Computed values

compound; space group; case; measured; theory; remark; result
PoSe3; Im-3m; +2.25% biaxial strain in the (001) plane; -; DFT-r2SCAN; -; "ρ_calc 6.903 g/cm^3; average nearest-neighbor distance 2.927 Å; shortest Se nearest-neighbour distance 2.927 Å; distance from selenium to the furthest atom in its first coordination sphere 3.027 Å; εzz (z normal to the (001) plane) -1.104 %"
AlPO4; P21; -; AlPO4 (P3121): volume 12.89 Å³/atom (diffraction); DFT-r2SCAN; -; cell volume per atom 15.3 A^3/atom
C3H3BrN2Se3; P21/m; -; -; DFT (LDA); doubtful: it includes the strain energy of another functional's geometry; formation enthalpy 0.18 eV atom⁻¹
In2B2P3As; P3m1; -; -; DFT-HSE06; doubtful; DOS near EF (about ±0.2 eV) 0.206 states/eV per atom